Simulation summary

compound, space group, case, functional, remark, result, experimental value
cuprous aluminum tetrachloride, P-42c, -, HSE06, -, average volume per atom 26.7 Å3/atom, "CuAlCl4 (Pna21): volume 25.06 Å³/atom (293 K, diffraction)"
Ag2FeS3, Cc, "(110) surface, slab: large", r2SCAN, -, ΔE_ads(COOH) at the r²SCAN level -1.21 eV; ΔE_ads(HCOO) at the r²SCAN level 0.02 eV; r2SCAN adsorption energy difference (COOH minus HCOO) -1.220 eV, -
HgMgSe2, R-3m, -, r2SCAN+rVV10, -, total magnetic moment per atom 0.00 μB per atom, -
Rh2HgS4, P2/m, -, r2SCAN, -, total magnetic moment per atom 0.00 μB per atom, -
InRhSb, F-43m, -, r2SCAN, -, modulus of rigidity 29 GPa; elastic modulus 80.1 GPa, -
Ga2BeSiN4, Pc, -, r2SCAN, -, D_calc 4.95 g cm⁻³; decomposition energy (negative if stable) 22 meV per atom; E_coh 5.17 eV/atom, -
Pd2Ag5Au5, C2/m, -, r2SCAN, -, bulk modulus K 136 GPa, -
Sn2Pt5, P4/mmm, -, r2SCAN with the RPA's correction, -, mean formation energy of a set of vacancies (RPA-corrected) 0.97 eV, -
MgZrF6, Fm-3m, -, r2SCAN, -, D_calc 3.00 g cm⁻³; decomposition energy (negative if stable) -3 meV per atom; E_coh 5.55 eV/atom, -
half-Heusler RuHfSb, -, (110) facet, r2SCAN, -, surface energy σ 1.54 J/m2, -
Ni13Si3, Im-3m, -, r2SCAN, -, average volume per atom 10.4 Å3/atom, -
HfYB4, P6/mmm, -, r2SCAN, -, D_calc 7.88 g cm⁻³; decomposition energy (negative if stable) -12 meV per atom; E_coh 6.74 eV/atom; total DOS at the Fermi energy 0.21 per eV per atom, -
IrSn5Ga19O40, Cm, (110) facet, r2SCAN, may be polar, surface energy σ 1.43 J/m2, -
cesium pertechnetate, Pbcn, (110) facet, r2SCAN+rVV10, perhaps lowered by a distortion, surface energy σ 0.20 J/m2, -
DyAlO3, Pnma, (012) surface, r2SCAN, -, surface energy σ 1.87 J/m2, -
V4AlMg4LiO10, P-1, -, r2SCAN+U, -, modulus of rigidity 116 GPa; elastic modulus 284 GPa, -
2H-tantalum ditelluride, -, -, HSE06, -, computed band-gap energy 0.33 eV, "TaTe2 (C2/m): band gap 0 eV (metallic, no gap)"
CoSbSe, Pmn21, -, r2SCAN+D3, -, average volume per atom 18.3 Å3/atom, -
zinc orthovanadate, Cmce, -, r2SCAN, -, E_f -2.15 eV/atom, -
TiSrBaO4, Pnma, -, "an optimally tuned hybrid (PBE-based, with a spin-orbit correction)", -, min. direct gap minus E_g (optimally tuned hybrid DFT) 0.11 eV, -
Ba7Hf4O13(O2)2, C2/c, -, r2SCAN+rVV10, -, D_calc 7.54 g cm⁻³; decomposition energy (negative if stable) 6 meV per atom; E_coh 6.57 eV/atom, -
Ba4IrO7, C2, -, r2SCAN, -, total magnetic moment per atom 0.00 μB per atom, -
SbAs2I9, P3, -, HSE06, -, computed band-gap energy 2.47 eV, -
AgPd2Hf, I4/mmm, -, r2SCAN, -, bulk modulus K 171 GPa, -